## boron nitride [#216], -2.4% uniaxial strain along [110]
MACE-MPA-0+D3(BJ) (machine-learned potential) results
remark: without LO-TO splitting
maximum zone-center phonon frequency (no LO-TO splitting): 1032 cm^-1
experimental value: unstrained BN (zinc blende, F-43m): highest zone-centre phonon 1055 cm⁻¹ (UV Raman)

## Al3SbAs2 [I-4m2]
DFT-PBEsol results
remark: without LO-TO splitting
maximum zone-center phonon frequency (no LO-TO splitting): 365 cm^-1

## AuCu4Ga4Ni [#99]
SevenNet-0 (machine-learned potential) results
remark: without LO-TO splitting
maximum zone-center phonon frequency (no LO-TO splitting): 231 cm^-1

## HfPtS2Se2 [#10]
MACE-MPA-0+D3(BJ) (machine-learned potential) results
remark: without LO-TO splitting
maximum zone-center phonon frequency (no LO-TO splitting): 305 cm^-1